DFT results

ordered BaZr₀.₅Ti₀.₅O₃ [Amm2], +3% biaxial strain in the (001) plane by PET-OMAD-S (machine-learned potential) → volume 14 Å³ per atom
RhRu2Al6 [C2/m], at 15 GPa by GGA-PBE → volume 15 Å³ per atom
AgGaO2 [P4/mmm] by PBE+D3(BJ) → mean Fermi velocity 1.985 10⁵ m/s, shear modulus (Hill average) 23.90 GPa, Young's modulus (Hill average) 66.90 GPa, elastic constant C11 267.3 GPa, elastic constant C12 164.6 GPa, elastic constant C13 51.74 GPa
rutile MgF₂ [P4₂/mnm], -2.4% biaxial strain in the (001) plane by PET-OMAD-S (machine-learned potential) → volume 11 Å³ per atom [experimental value: unstrained MgF2 (P42/mnm): volume 10.88 Å³/atom (diffraction)]
barium lanthanum ruthenium oxide Ba₂LaRuO₆ [R3̄], at 10 GPa by WC → net moment 0.3 μB per atom
Li2TiWO6 [P4/m] by r²SCAN → mean electron mass 0.51 electron masses
Ti₃Mo₃C₄Si₂ [P3m1], -0.8% biaxial strain in the (0001) plane by PW91 → density of states within about 0.4 eV of the Fermi level 0.496 states/eV per atom
TaRhCo₂ intermetallic [P4/mmm] by GGA-PBE → density of states within about 0.2 eV of the Fermi level 0.906 states/eV per atom, mean Fermi velocity 2.930 10⁵ m/s
Cu₂SiO₄ [I4₁/amd] by MACE-MPA-0 (machine-learned potential) (remark: doubtful: it relaxed to a cell whose proportions differ from the given one's by over 8%) → volume 12 Å³ per atom
SrSbFeMnO₆ [R3] by HSEsol → largest spin moment on one atom 4.144 μB
ordered Hf₀.₇₅Zr₀.₂₅N [C2/m], -3% biaxial strain in the (010) plane by GGA-PBE → lattice constant a 10.36 Å, lattice constant b 3.289 Å, lattice constant c 5.412 Å, density 12.49 g/cm³, mean distance to the nearest neighbour 2.200 Å, shortest distance from N to its first shell of neighbours 2.189 Å
RuNiCu₃ intermetallic [I4mm], -2.4% biaxial strain in the (110) plane by r²SCAN → volume 12 Å³ per atom
AlBAs₂ [R3m] by HSEsol → calculated band gap 1.0 eV
Hf₃Mo₃C₄Si₂ [P3̄m1] by GGA-PBE → energy of formation -0.5 eV per atom
rocksalt BaSe, +1.2% uniaxial strain along [111] by GGA-PBEsol → lattice constant a 6.558 Å, density 5.095 g/cm³, mean distance to the nearest neighbour 3.279 Å, shortest distance from Ba to its first shell of neighbours 3.279 Å, longest distance from Ba to its first shell of neighbours 3.279 Å, mean transverse strain -0.391 % [experimental value: unstrained BaSe (B1, Fm-3m): density 5.02 g/cm³; unstrained BaSe (rock salt, Fm-3m): a = 6.59 Å]
rocksalt HfN [Fm3̄m] by GGA-PBEsol → density of states within about 0.2 eV of the Fermi level 0.313 states/eV per atom, mean Fermi velocity 10.68 10⁵ m/s
SiSSe [P3m1], +2.25% shear strain between [1-100] and [0001] by PBE+D3(BJ) → energy relative to the unstrained cell 0.344 meV/atom, shear stress 0.246 GPa
AgBiSbI [R3m] by DFT-LDA → volume 29 Å³ per atom
InGaN2 [P3m1], +1.5% biaxial strain in the (11-20) plane by PET-OMAD-S (machine-learned potential) → energy relative to the unstrained cell 5.246 meV/atom, mean in-plane stress, positive in tension 4.173 GPa
ordered Sn₁.₅Ge₁.₅N₄ [R3] by HSE06@PBE → calculated smallest direct gap 1.843 eV
ordered Hf₀.₅Zr₀.₅AuAl [P6̄2m] by PET-OMat-S (machine-learned potential) (remark: without LO-TO splitting) → top optical phonon 318 cm⁻¹
scandium gallium oxide Sc₃GaO₆ [R3] by GGA-PBE → density 4.372 g/cm³, mean distance to the nearest neighbour 2.024 Å, lattice constant a 5.285 Å, lattice constant c 14.16 Å, mean distance from the Sc site to its 6 nearest neighbours 2.136 Å
ordered InP₀.₅As₀.₅ [P4̄m2], +4.5% uniaxial strain along [001] by RPBE → lowest optical phonon at the zone centre (negative if imaginary) 59.78 cm⁻¹
InGa3Se4 [P3m1] by revPBE+D3(BJ) → mean electron mass 0.09 electron masses
NbSnS₂Se₂ [P2/m], -0.8% biaxial strain in the (100) plane by PBE+D3(BJ) (remark: doubtful) → energy relative to the unstrained cell 1.093 meV/atom
tetragonal perovskite BaTiO₃, at 4 GPa by PET-MAD-S 1.6 (machine-learned potential) → enthalpy relative to the Pm-3m structure -1.85 meV/atom
Sn₃SeO₆ [P1̄], +0.8% biaxial strain in the (001) plane by rev-vdW-DF2 → volume 17 Å³ per atom
SnZn3S4 [Pm] by DFT-LDA (remark: doubtful: it relaxed to a cell whose proportions differ from the given one's by over 8%) → calculated band gap 0.8 eV
ordered In₀.₂₅Ga₀.₇₅P₀.₇₅As₀.₂₅ [Cm], -3% biaxial strain in the (001) plane by GGA-PBEsol → calculated smallest direct gap 0.840 eV
spinel CdCr2Se4 [Fd-3m] by GGA-PBEsol → energy of formation -0.5 eV per atom
Li₄GaBSb₂ [R3̄m], at 6 GPa by GGA-PBE → lattice constant a 4.416 Å, lattice constant c 43.12 Å, density 4.813 g/cm³, mean distance to the nearest neighbour 2.604 Å, shortest distance from Sb to its first shell of neighbours 2.568 Å, longest distance from Sb to its first shell of neighbours 3.167 Å
LiPd4AgAl2 [R-3m] by PET-OMat-S (machine-learned potential) → volume 15 Å³ per atom